Computed values

When ScNi in Pm-3m is calculated with LAK, the cell length a is 3.190 Å. In experiments on ScNi (Pm-3m), a = 3.171 Å (polycrystal, X-ray diffraction).
We ran PBEsol, Reuss's bound at 300 K, on the crystal relaxed again in that on alpha-iron and found that its bulk modulus B is 216 GPa. In the lab, it shows a bulk modulus of 162 GPa (high-pressure X-ray diffraction).
We ran revPBE+D3 on 211 MAX phase Ta2AlC (remark: the same as without the splitting, since it is a metal in revPBE+D3) and found that its highest zone-center phonon frequency with LO-TO splitting is 686 cm-1.
We ran vdW-DF2 on cobalt bromide in P-3m1 (remark: in its own antiferromagnetic order) and found that its net magnetic moment μ is 0.00 μ_B/atom.
When 2-manganese tetraphosphide in P-1 is calculated with r²SCAN0, the formation enthalpy is -0.03 eV atom⁻¹.
When Li2Pt3B in P4_332 is calculated with BLYP, the average volume per atom is 13.9 Å3/atom. When Li2Pt3B (P4332) is measured, the volume is 12.84 Å³/atom (diffraction).
We ran revPBE+D3 on alpha-germanium monosulfide (remark: D3 may have made this false) and found that its formation enthalpy is -0.40 eV atom⁻¹. Experiment gives it a formation enthalpy of -69 kJ/mol (orthorhombic).
We ran DFT-r2SCAN on BaCu2GeS4 in P3_121 and found that its calculated direct band gap is 1.43 eV. Experiment gives it a band gap of 2.47 eV (powder).
When monoclinic indium tantalate is calculated with r²SCAN, at 300 K with vibrations, the average volume per atom is 12.2 Å3/atom. In the lab, InTaO4 (P2/c) shows a volume of 11.98 Å³/atom (diffraction).
When rutile nickel(II) fluoride in P4_2/mnm is calculated with vdW-DF3-opt2, the elastic stiffness constant C33 is 212 GPa, the elastic stiffness constant C44 is 39.6 GPa and the elastic stiffness constant C66 is 95.7 GPa. In the lab, it shows a C33 of 220.8 GPa (300 K, ultrasonic pulse superposition), a C44 of 46.5 GPa (300 K, ultrasonic pulse superposition) and a C66 of 99.4 GPa (300 K, ultrasonic pulse superposition).
We ran optB86b-vdW on GdRh in Pm-3m and found that its site-resolved spin magnetic moment of Gd is 6.95 Bohr magnetons and its site-resolved spin magnetic moment of Rh is 0.07 Bohr magnetons.
When indium(I) iodide in Cmcm is calculated with DFT-PBE, the cell length a is 4.871 Å, the b-axis length is 13.051 Å and the length of lattice vector c is 4.935 Å. Measurements on it find a = 4.75, b = 12.76, c = 4.91 Å (diffraction, on the paper's own axes).
When Ag2CrO4 in Pnma is calculated with rev-vdW-DF2, the average volume per atom is 13.8 Å3/atom. As measured, it has a volume of 13.99 Å³/atom (diffraction).
When Heusler Pd2ZrAl is calculated with r²SCAN0, the cell length a is 6.399 Å. As measured, it has a = 6.406 Å (L2_1 Heusler, polycrystal, powder XRD).
We ran vdW-DF3-opt2 on C15 ZrZn2 in Fd-3m and found that its compressional wave velocity vp is 5.08 km/s, its shear wave velocity is 2.85 km/s and its T_Debye is 371 K. In the lab, it shows a Debye temperature of 327 K (cubic Laves phase, MgCu2 type, polycrystal, calorimetric, at 0 K, zero field).
When FeB-type manganese monoboride is calculated with r²SCAN+D3, the cell length a is 5.458 Å, the b-axis length is 2.948 Å and the length of lattice vector c is 4.093 Å. As measured, MnB (Pnma) has a = 5.58, b = 2.98, c = 4.15 Å (room-temperature XRD, on the paper's own axes).